With DFT-HSE06, we obtain for TeSeO₄ (Ima2) (under biaxial strain of -4.5% in the (100) plane, other dimensions fixed) a computed smallest direct gap of 4.042 eV.
Calculations on ThRhAs (F-43m) (fixed ThRhSb cell) with DFT-PBEsol yield a longitudinal speed of sound in a polycrystal of 3.526 km/s, a transverse speed of sound in a polycrystal of 1.578 km/s and an elastic Debye temperature of 182.7 K.
Calculations on Ge₃STe₂ (Cm) with DFT-r2SCAN yield a volume of 26.0 Å³ per atom.
With r2SCAN+rVV10, we obtain for C₁₀H₄N₄S₄ (P2₁/c) a volume of 12.7 Å³ per atom. Experimentally, C10H4N4S4 (P21/c) has a volume of 13.06 Å³/atom (291 K, diffraction).
With DFT-HSE06, we obtain for CoNb₂O₆ (cobalt niobate) (P4₂/mnm) a computed band gap of 3.15 eV.
With PET-OMAD-S (machine-learned potential), we obtain for AgCd2AlSe4 (Cm) (remark: without LO-TO splitting) a highest zone-center phonon frequency of 367 cm⁻¹.
Calculations on Ge₅Si₄C (Imm2) (at 2.5 gigapascals) with GFN1-xTB (tight binding) yield a density of states within about 0.2 eV of the Fermi level of 0.082 states/eV per atom.
With DFT-r2SCAN, we obtain for Ag2Te2O7 (Imma) (-0.75% biaxial strain in the (001) plane) a lattice constant a of 7.236 Å, a lattice constant b of 10.14 Å, a lattice constant c of 7.641 Å, a density of 6.905 g/cm³, a mean distance to the nearest neighbour of 1.990 Å and a shortest distance from Ag to its first shell of neighbours of 2.344 Å. Experiment gives Ag2Te2O7 (Imma) a = 7.266, b = 10.143, c = 7.602 Å (on the paper's own axes).
With PBEsol+D3(BJ), we obtain for KInSe2 (R-3m) a mean electron effective mass of 0.14 electron masses.
Calculations on LiZrNiIn (P4₂22) with DFT-r2SCAN yield a density of 6.760 g/cm³, a mean distance to the nearest neighbour of 2.695 Å, a lattice constant a of 6.422 Å and a lattice constant c of 6.472 Å.
Calculations on Co₃Ni₄ (I4/mmm) ([001] axis strained uniaxially by +1.6%) with PET-OMat-S (machine-learned potential) yield a volume of 10.8 Å³ per atom.
With rMS-RPBEl, we obtain for Hf₂RuAl₃ (P6₃/mmc) ([11-20] axis strained uniaxially by +1.2%) a density of states within about 0.4 eV of the Fermi level of 0.737 states/eV per atom.
Calculations on AlPd6Te (P4/mmm) with DFT-PBEsol yield an elastic constant C33 of 222.6 GPa, an elastic constant C44 of 64.29 GPa, a Poisson's ratio (Hill average) of 0.363, a longitudinal speed of sound in a polycrystal of 4.770 km/s, a transverse speed of sound in a polycrystal of 2.213 km/s and an elastic Debye temperature of 299.5 K.
Calculations on Tl₄HClBr₂ (P2/m) with DFT (LDA) yield a formation energy of -0.59 eV per atom.
With DFT-HSE06, we obtain for CuGe₂As₃ (Cc) a computed smallest direct gap of 0.159 eV.
With WC, we obtain for Co2PdSi2 (P4/mbm) (+2.4% biaxial strain in the (100) plane) a density of states within about 0.2 eV of the Fermi level of 0.574 states/eV per atom.
With DFT (LDA), we obtain for TiNbGe₂Si₂ (F222) a density of states within about 0.2 eV of the Fermi level of 0.276 states/eV per atom.
With rev-vdW-DF2, we obtain for As₂SO₂ (P1) (remark: doubtful: it relaxed to a cell whose proportions differ from the given one's by over 8%) a computed band gap of 2.33 eV.
Calculations on Mg2LaAu2Ga2 (R-3m) with DFT-r2SCAN yield a formation energy of -0.65 eV per atom.
Calculations on Mo₃Cd (Pm-3n) with r2SCAN+rVV10 yield a formation energy of 0.35 eV per atom.
Calculations on AgC₄N₃ (silver tricyanomethanide) (Ima2) (+1.6% (010) biaxial strain) with HSE06+D3(BJ) yield a computed band gap of 4.75 eV.
Calculations on CoIn₂GeO₆ (R3) with DFT-PBEsol yield a volume of 11.1 Å³ per atom.
Calculations on LaZnGa (Imma) with DFT-HSE06 (remark: doubtful: it includes the strain energy of another functional's geometry) yield an energy relative to the Imm2 structure of 76.49 meV/atom.
Calculations on beta-PbO (Pbcm) (-1.6% uniaxial strain along [001]) with HSE06+D3 yield a computed smallest direct gap of 3.458 eV, an energy relative to the unstrained cell of 1.455 meV/atom and a uniaxial stress, positive in tension of -1.385 GPa. Experimentally, unstrained PbO (P4/nmm) has a smallest direct gap of 2.84 eV (300 K, optical absorption).